Simulation summary

Crystal, Space group, Method, Result, measured
vacancy-ordered double perovskite cesium hexachlorostannate, -, PET-OMAD-S (machine-learned potential), volume 30.8 Å³/atom, volume 30.77 Å³/atom (diffraction)
hafnium disilicide, "Fddd, #70", PBE, lattice constant a 5.066 Å; lattice constant b 8.642 Å; lattice constant c 8.924 Å; density 7.978 g/cm³; mean distance to the nearest neighbour 2.643 Å; shortest distance between two atoms 2.619 Å, HfSi2 (Cmcm): density 8.02 g/cm³